Computed values

Crystal; Symmetry; Case; Method; Result; experiment
Co4 Rh1; R3̄m; -; GGA-PBEsol; "a-axis lattice constant 2.535 Å; unit-cell parameter c 30.39 Å; calculated density 9.978 g/cm³; mean nearest-neighbor separation 2.452 Å"; -
Hf1 O6 Si1 Sn1; P2; +1.5% axial strain in the [010] direction; DFT-LDA; "a-axis lattice constant 5.518 Å; lattice parameter b 6.374 Å; unit-cell parameter c 5.637 Å; calculated density 3.958 g/cm³; mean nearest-neighbor separation 1.751 Å; shortest O–neighbor distance in the first coordination shell 1.618 Å"; -
As1 Li2 P1 S6; Cm; +2% biaxial strain parallel to (100); r2SCAN meta-GGA; "a-axis lattice constant 11.40 Å; lattice parameter b 7.180 Å; unit-cell parameter c 6.752 Å; calculated density 2.331 g/cm³; mean nearest-neighbor separation 2.165 Å; shortest As–neighbor distance in the first coordination shell 2.101 Å"; -
zincblende beryllium sulphide; F4̄3m; -; GGA-PBEsol; "a-axis lattice constant 4.837 Å; calculated density 2.411 g/cm³; mean nearest-neighbor separation 2.094 Å; shortest distance between beryllium and a neighbouring atom 2.094 Å"; a = 4.85 Å (zincblende, 298 K), density = 2.36 g/cm³ (cubic, 298 K)
Pb₂ZrTiO₆ (lead zirconate titanate 50/50); Pmm2; -0.75% biaxial strain parallel to (100); GGA-PBE; "a-axis lattice constant 4.090 Å; lattice parameter b 5.733 Å; unit-cell parameter c 5.899 Å; calculated density 7.799 g/cm³; mean nearest-neighbor separation 2.053 Å; shortest Pb–neighbor distance in the first coordination shell 2.373 Å"; -
S5 Se3 Sn4; Cm; -1.2% axial strain in the [010] direction; GGA-PBEsol; "a-axis lattice constant 12.87 Å; lattice parameter b 7.327 Å; unit-cell parameter c 7.466 Å; calculated density 5.006 g/cm³; mean nearest-neighbor separation 2.602 Å; shortest Se–neighbor distance in the first coordination shell 2.681 Å"; -
Al2 Eu5 Sb6; Pbam; -; PBE+U; "a-axis lattice constant 12.63 Å; lattice parameter b 14.56 Å; unit-cell parameter c 4.581 Å"; -
Ba1 Bi1 Cu1; P6₃/mmc; under 1 GPa pressure; r2SCAN meta-GGA; "a-axis lattice constant 4.693 Å; unit-cell parameter c 9.497 Å; calculated density 7.516 g/cm³; mean nearest-neighbor separation 3.007 Å"; Ba1 Bi1 Cu1 (P63/mmc) at ambient pressure: a = 4.726, c = 9.438 Å (diffraction)
CdSiCl6; -; sheet; GGA-PBE; "a-axis lattice constant 6.399 Å; mean nearest-neighbor separation 2.298 Å; thickness d from the bottommost to the topmost atom 2.658 Å"; -
Co1 Na3 O4 Tl2; Pmn2₁; -; PBE+U; "a-axis lattice constant 7.537 Å; lattice parameter b 8.672 Å; unit-cell parameter c 5.966 Å"; -
Sc2InAlN4; R-3m; -2% uniaxial strain along [0001]; GGA-PBEsol; "a-axis lattice constant 3.157 Å; unit-cell parameter c 29.76 Å; calculated density 5.579 g/cm³; mean nearest-neighbor separation 2.182 Å; shortest Sc–neighbor distance in the first coordination shell 2.199 Å; largest Sc–ligand distance in the first coordination shell 2.221 Å"; -
BaO₂ (barium dioxide); Pnma; under 4.5 GPa pressure; r2SCAN meta-GGA; "a-axis lattice constant 8.431 Å; lattice parameter b 5.278 Å; unit-cell parameter c 4.242 Å; calculated density 5.958 g/cm³; mean nearest-neighbor separation 1.799 Å; shortest O–neighbor distance in the first coordination shell 1.461 Å"; BaO2 (tetragonal, I4/mmm) at ambient pressure: density = 5.43 g/cm³
S1 Se1 Sn2; Amm2; -; rVV10; "a-axis lattice constant 4.267 Å; lattice parameter b 4.243 Å; unit-cell parameter c 11.87 Å; calculated density 5.387 g/cm³; mean nearest-neighbor separation 2.694 Å; shortest Sn–neighbor distance in the first coordination shell 2.624 Å"; -
HfVO4; Cmmm; -; GGA-PBEsol; "a-axis lattice constant 6.527 Å; lattice parameter b 6.589 Å; unit-cell parameter c 3.081 Å; calculated density 7.356 g/cm³; mean nearest-neighbor separation 1.951 Å"; -
Cs₂PtI₆ (cesium hexaiodoplatinate); Fm3̄m; -; r2SCAN meta-GGA; "a-axis lattice constant 11.57 Å; calculated density 5.244 g/cm³; mean nearest-neighbor separation 3.010 Å"; a = 11.361 Å (diffraction)
Ge4SSe3; Pm; -; rev-vdW-DF2; "a-axis lattice constant 4.371 Å; lattice parameter b 3.840 Å; unit-cell parameter c 10.88 Å; calculated density 5.087 g/cm³; mean nearest-neighbor separation 2.543 Å; lattice angle β of the conventional cell 90.33 deg"; -
hexagonal trisodium antimonide; -; under 8 GPa pressure; r2SCAN meta-GGA; "a-axis lattice constant 4.949 Å; unit-cell parameter c 8.690 Å; calculated density 3.436 g/cm³; mean nearest-neighbor separation 2.854 Å; shortest Na–neighbor distance in the first coordination shell 2.850 Å; largest Na–ligand distance in the first coordination shell 3.225 Å"; "Na3Sb (Na3As type, P63/mmc) at ambient pressure: density = 2.69 g/cm³ (X-ray density); Na3Sb (P63/mmc) at ambient pressure: a = 5.366 Å"
Mo2 Nb2 W1; I4/mmm; -; GGA-PBE; "a-axis lattice constant 3.208 Å; unit-cell parameter c 16.20 Å; calculated density 11.19 g/cm³; mean nearest-neighbor separation 2.769 Å; shortest Nb–neighbor distance in the first coordination shell 2.782 Å; largest Nb–ligand distance in the first coordination shell 3.340 Å"; -
Ge3 La2 Ni4 Zn3; P6/mmm; -1.2% biaxial strain parallel to (0001); GGA-PBEsol; "a-axis lattice constant 5.217 Å; unit-cell parameter c 8.037 Å; calculated density 8.121 g/cm³; mean nearest-neighbor separation 2.590 Å; shortest Zn–neighbor distance in the first coordination shell 2.524 Å; largest Zn–ligand distance in the first coordination shell 2.609 Å"; -
Ba3B2As4; P212121; at 4 GPa; GGA-PBEsol; "a-axis lattice constant 4.505 Å; lattice parameter b 13.11 Å; unit-cell parameter c 16.33 Å; calculated density 5.051 g/cm³; mean nearest-neighbor separation 2.263 Å; shortest B–neighbor distance in the first coordination shell 1.850 Å"; -
B1 C2 V1; P3m1; -; r2SCAN meta-GGA; "a-axis lattice constant 2.899 Å; unit-cell parameter c 9.956 Å; calculated density 3.931 g/cm³; mean nearest-neighbor separation 1.763 Å"; -
Al2 As5 Ga2 In1; Cm; -2% axial strain in the [010] direction; GGA-PBE; "a-axis lattice constant 13.69 Å; lattice parameter b 4.041 Å; unit-cell parameter c 10.14 Å; calculated density 4.623 g/cm³; mean nearest-neighbor separation 2.494 Å; shortest As–neighbor distance in the first coordination shell 2.469 Å"; -
rocksalt titanium mononitride; -; -; GGA-PBEsol; "a-axis lattice constant 4.204 Å; calculated density 5.531 g/cm³; mean nearest-neighbor separation 2.102 Å"; a = 4.23 Å, density = 5.4 g/cm³ (cubic, 293 K)
eta2-AlCu; -; initially P1̄; GGA-PBEsol; "a-axis lattice constant 11.95 Å; lattice parameter b 4.066 Å; unit-cell parameter c 6.840 Å; calculated density 5.511 g/cm³; mean nearest-neighbor separation 2.445 Å; lattice angle β of the conventional cell 124.9 deg"; density = 5.31 g/cm³ (η)